First-principles data

We ran r2SCAN+rVV10 on MnGe (space group P6/mmm) (spins ferromagnetic) and found that its volume is 15.0 Å³ per atom.
We ran r2SCAN meta-GGA on BaPdO$_{3}$ (space group P6$_{3}$/mmc, no. 194) and found that its volume is 14.8 Å³ per atom.
We ran MACE-MPA-0 (machine-learned potential) on Co$_{2}$Al$_{3}$ (space group P$\bar{3}$m1, no. 164) (-1% biaxial strain parallel to (11$\bar{2}$0)) and found that its volume is 13.5 Å³ per atom.
We ran DFT (PBEsol) on TiSn$_{3}$S$_{7}$Se (space group R3m, no. 160) ([0001] axis strained uniaxially by +1%) and found that its volume is 22.8 Å³ per atom.
We ran DFT-LDA on hexagonal K$_{3}$Bi (space group P6$_{3}$/mmc, no. 194) and found that its volume is 41.0 Å³ per atom. In the lab, it shows a volume of 45.17 Å³/atom (diffraction).
When Sc$_{2}$CdS$_{4}$ thiospinel is calculated with r2SCAN meta-GGA, the volume is 22.4 Å³ per atom.
We ran DFT (PBEsol) on TiMo$_{4}$Co (space group C2/m, no. 12) and found that its volume is 14.6 Å³ per atom.
When AlAsO$_{4}$ (space group C222$_{1}$, no. 20) is calculated with r2SCAN meta-GGA, the volume is 15.2 Å³ per atom. Experiment gives AlAsO4 (P3121) a volume of 13.68 Å³/atom (diffraction).
We ran DFT (PBEsol) on ordered Ta$_{0.75}$Nb$_{0.25}$FeCoGa (space group P$\bar{4}$3m, no. 215) (+3% biaxial strain parallel to (111)) and found that its volume is 13.1 Å³ per atom.
We ran DFT (PBEsol) on EuNiSn$_{3}$ (space group I4mm, no. 107) (-0.8% biaxial strain parallel to (001)) and found that its volume is 23.0 Å³ per atom.
When Ga6AlN6As (space group R3m) (at 2 GPa) is calculated with r2SCAN meta-GGA, the volume is 12.4 Å³ per atom.
When wurtzite ZnO (space group P63mc) is calculated with r2SCAN meta-GGA, the volume is 11.9 Å³ per atom. Experimentally, it has a volume of 11.90 Å³/atom (293 K, diffraction).
When KRuO$_{3}$ (space group R$\bar{3}$, no. 148) (+1.5% biaxial strain parallel to (0001)) is calculated with MACE-MPA-0 (machine-learned potential), the volume is 15.6 Å³ per atom.
When Y3Ru2Zn4 (space group C2/m) (+2% biaxial strain in the (001) plane) is calculated with DFT (PBEsol), the volume is 19.0 Å³ per atom.
When ordered Mg$_{0.125}$Hg$_{0.5}$Zn$_{0.375}$S (space group P3m1, no. 156) is calculated with r2SCAN meta-GGA, the volume is 23.1 Å³ per atom.
We ran DFT (PBEsol) on HfPt$_{6}$Ag (space group Cmmm, no. 65) (ordered variant in Cmmm) and found that its volume is 15.5 Å³ per atom.
When Zr4HfAlN6 (space group C2/m) (+0.5% biaxial strain in the (001) plane) is calculated with PET-OMAD-S (machine-learned potential), the volume is 12.6 Å³ per atom.
We ran r2SCAN meta-GGA on ordered MgSn$_{0.5}$Si$_{0.5}$N$_{2}$ (space group I$\bar{4}$, no. 82) (-4.5% biaxial strain parallel to (001)) and found that its volume is 11.7 Å³ per atom.
We ran DFT (PBEsol) on CuC$_{2}$N$_{3}$ (space group Pnma, no. 62) (at a pressure of 8 GPa) and found that its volume is 10.3 Å³ per atom.
We ran r2SCAN meta-GGA on Co$_{2}$Ag$_{2}$CuIr (space group C2/m, no. 12) and found that its volume is 14.1 Å³ per atom.
When VNbC$_{2}$ (space group P$\bar{6}$m2, no. 187) (at a pressure of 5 GPa) is calculated with MACE-MPA-0 (machine-learned potential) (remark: doubtful: it relaxed to a cell whose proportions differ from the given one's by over 8%), the volume is 10.0 Å³ per atom.
When MnPtGa$_{2}$ (space group P4/mmm, no. 123) is calculated with MACE-MPA-0 (machine-learned potential) (remark: not the ground state), the volume is 14.5 Å³ per atom.
We ran OFR2 on AlAsSSe$_{3}$ (space group P1, no. 1) and found that its volume is 25.8 Å³ per atom.
When CuNiAl (space group P3m1, no. 156) is calculated with EAM (force field), the volume is 13.0 Å³ per atom.
We ran r2SCAN meta-GGA on L21 TiCo$_{2}$Al ([001] axis strained uniaxially by +3%) and found that its volume is 12.3 Å³ per atom.
When A15 Nb$_{3}$Al is calculated with AM05, the volume is 16.9 Å³ per atom.
We ran r2SCAN meta-GGA on MnFe$_{6}$Ge (space group P$\bar{6}$m2, no. 187) ([11$\bar{2}$0] axis strained uniaxially by +1.2%) and found that its volume is 12.2 Å³ per atom.
When ZrNiRh$_{2}$ (space group Pmmm, no. 47) is calculated with PET-OMat-S (machine-learned potential), the volume is 14.7 Å³ per atom.
We ran r2SCAN meta-GGA on Mn$_{6}$RuPd (space group Pm$\bar{3}$, no. 200) (remark: not the ground state; doubtful) and found that its volume is 14.8 Å³ per atom.
We ran DFT (PBEsol) on FeBiO$_{4}$ (space group I4$_{1}$/a, no. 88) (at a pressure of 1.5 GPa) and found that its volume is 12.2 Å³ per atom.
When C$_{18}$H$_{10}$F$_{3}$NO$_{6}$S$_{4}$ (space group P$\bar{1}$, no. 2) (at a pressure of 3 GPa) is calculated with HSE06+D3(BJ), the volume is 10.0 Å³ per atom. Measurements on C18H10F3NO6S4 (P-1) at ambient pressure find a volume of 11.74 Å³/atom (300 K, diffraction).
When Ba$_{2}$PtCuSb$_{2}$ (space group P$\bar{6}$m2, no. 187) (-1.5% biaxial strain parallel to (0001)) is calculated with r2SCAN meta-GGA, the volume is 29.1 Å³ per atom.